SevenNet-l3i5 (machine-learned potential) run on AlIn3O4 (Amm2) finished: compression modulus = 69 GPa
optB88-vdW run on Sn₂PtS₃Se₃ (Cm), biaxially strained by +2% in the (001) plane finished: calculated energy gap = 0.75 eV
HSE run on NbMoRuNi intermetallic (P1̄) finished: cell volume per atom = 14.0 Å3/atom
GFN1-xTB (tight binding) run on rhombohedral WS₂, ε_[112̄0] = -0.5%, uniaxial (remark: doubtful: it relaxed to a cell whose proportions differ from the given one's by over 8%) finished: cell volume per atom = 16.9 Å3/atom [measured: unstrained WS2 (R3m): volume = 17.74 Å³/atom (diffraction)]